Calculated properties

With DFT (PBE), we obtain for Fe3Ni20B6 (Fm-3m, No. 225) a magnetic moment per atom of 0.44 μB/atom. With HSE06@PBE, we obtain for LiO3Cl (P21/m, No. 11) a calculated E_gap of 6.75 eV. Calculations on TaV3O8 (Cmmm) (-0.8% biaxial strain in the (100) plane) with DFT (PBE) yield a magnetic moment per atom of 0.33 μB/atom. With WC, we obtain for B4AlSbAs4 (Cm, No. 8) (+3% shear strain between [010] and [001]) a m_h* (harmonic average over directions) of 0.241 mₑ. Calculations on LiFe2CuO6 (R32, No. 155) (on the lattice of LiOs2CuO6) with DFT (PBE) yield a D(E) averaged from about 0.2 eV below to about 0.2 eV above E_F of 0.550 states/eV per atom and a largest on-site spin moment of 2.559 Bohr magnetons. Experimentally, NiO (Fm-3m) has a volume of 9.11 Å³/atom (diffraction). With MACE-MPA-0 (machine-learned potential), we obtain for zinc-blende NiO a volume per atom of 12.2 Å3/atom. With rev-vdW-DF2, we obtain for Hg2SO4 (P2/c, No. 13) (-3% biaxial strain in the (001) plane) a m_h* (harmonic average over directions) of 0.497 mₑ, an energy difference ΔE with respect to the unstrained lattice of 5.335 meV atom⁻¹ and a ⟨σ_∥⟩ (tension positive) of -1.403 GPa. With hybrid DFT (HSE06), we obtain for HfTiO4 (Cmmm) a calculated E_g (direct) of 3.900 eV. With SevenNet-0 (machine-learned potential), we obtain for FePtNi2 (Pmm2, No. 25) (remark: without LO-TO splitting) a maximum zone-center phonon frequency (no LO-TO splitting) of 232 cm⁻¹. With DFT (PBEsol), we obtain for a nanosheet of BaSn3O4 (on the lattice of PbSn3O4) a mean NN distance of 2.175 Å, a thickness t measured between outermost atomic centres of 2.588 Å and an average nearest-neighbor distance at the 4-coordinate Ba site of 2.479 Å. Calculations on Li2FeCuO4 (I-4m2, No. 119) with DFT (PBEsol) yield a D(E) averaged from about 0.2 eV below to about 0.2 eV above E_F of 0.564 states/eV per atom, a spin polarisation of the electronic states near the Fermi level of -27.32 % and a largest on-site spin moment of 2.791 Bohr magnetons. With DFT (r2SCAN), we obtain for ScGaO3 (Cm) a Ga-site bond distance averaged over the first neighbor shell of 1.963 Å. With DFT (PBE), we obtain for Sr2PbSnO6 (I4/m, No. 87) (at 6 GPa) an electron effective mass m* of 0.28 mₑ. Calculations on AlB3N3Sb (Pmm2, No. 25) with PBE+D3(BJ) yield a heat of formation of -0.14 eV per atom. Calculations on CaTi4S8 (R-3m, No. 166) (+2% uniaxial strain along [11-20]) with rSCAN yield a D(E) averaged from about 0.4 eV below to about 0.4 eV above E_F of 0.468 states/eV per atom. With DFT (PBE), we obtain for NiRu (R-3m, No. 166) (+3.6% biaxial strain in the (0001) plane, other dimensions held) a D(E) averaged from about 0.2 eV below to about 0.2 eV above E_F of 1.637 states/eV per atom, an avg. Fermi velocity v_F of 2.830 10⁵ m/s, an energy difference ΔE with respect to the unstrained lattice of 57.11 meV atom⁻¹ and a ⟨σ_∥⟩ (tension positive) of 17.94 GPa. Calculations on AlB3N4 (P-43m) (+4.5% uniaxial strain along [111], other dimensions held) with DFT (r2SCAN) yield a calculated E_g (direct) of 4.024 eV. With DFT (PBEsol), we obtain for Ni2InSb (Pmn21, No. 31) a volume per atom of 16.0 Å3/atom. With GFN1-xTB (tight binding), we obtain for ordered AgBr0.5I0.5 (C2/m, No. 12) a calculated E_g (direct) of 1.741 eV. Calculations on ZrSiO4 (F-43m, No. 216) (-0.5% biaxial strain in the (110) plane) with rigid-ion Morse (force field) yield an energy difference ΔE with respect to the unstrained lattice of 0.415 meV atom⁻¹ and a ⟨σ_∥⟩ (tension positive) of -0.543 GPa. With HSE03, we obtain for PbZrO2Se (P4/mmm, No. 123) a calculated E_g (direct) of 1.438 eV. With PET-MAD-S 1.6 (machine-learned potential), we obtain for NiSi2 (Fm-3m, No. 225) a G_VRH of 85.67 GPa, a Hill Young's modulus E_H of 219.5 GPa, an elastic constant C11 of 262.4 GPa, an elastic constant C12 of 119.2 GPa and an elastic constant C44 of 96.58 GPa. In experiments on unstrained HfS0.5Se1.5 (alloy, P-3m1), the band gap is 1.35 eV (300 K, optical absorption edge). With hybrid DFT (HSE06), we obtain for ordered HfS0.5Se1.5 (P3m1, No. 156) (+2.4% uniaxial strain along [11-20]) a calculated E_g (direct) of 1.824 eV. Calculations on Pb3HfZr2O9 (P3m1) (+3% biaxial strain in the (0001) plane) with DFT (LDA) yield a calculated E_g (direct) of 2.879 eV. With MACE-MPA-0 (machine-learned potential), we obtain for SnPbGe2 (R3m, No. 160) (remark: without LO-TO splitting) a maximum zone-center phonon frequency (no LO-TO splitting) of 175 cm⁻¹. In experiments on SiC (F-43m), the band gap is 2.39 eV (3C, 298 K). With PBE+D4, we obtain for 3C-SiC (F-43m, No. 216) a calculated E_gap of 1.58 eV. Calculations on LiCaSb (P4/nmm, No. 129) (+2% biaxial strain in the (001) plane) with WC yield an energy difference ΔE with respect to the unstrained lattice of 4.399 meV atom⁻¹ and a ⟨σ_∥⟩ (tension positive) of 1.386 GPa. With PBE+D3(BJ), we obtain for Ti4S2Se3Te3 (P3m1, No. 156) (on the lattice of Mo4S2Se3Te3) a mean NN distance of 2.534 Å and an average nearest-neighbor distance at the 6-coordinate Ti site of 2.584 Å. Experiment gives ZnSnO3 (R-3) an optical gap of 3.7 eV (at an unstated temperature, by optical absorption). Calculations on ZnSnO3 (R32, No. 155) with HSEsol yield a calculated E_g (direct) of 2.938 eV. With rev-vdW-DF2, we obtain for Ga3AlB2N6 (Amm2) (at 1 GPa) a calculated E_gap of 2.06 eV. Calculations on Ta3Mn3Sb2 (Pmm2, No. 25) with WC yield a magnetic moment per atom of 0.72 μB/atom. Calculations on TaNO (C2/m) (+0.8% uniaxial strain along [100]) with MACE-MPA-0 (machine-learned potential) yield an energy difference ΔE with respect to the unstrained lattice of 0.624 meV atom⁻¹ and a uniaxial tensile stress (negative in compression) of 1.780 GPa.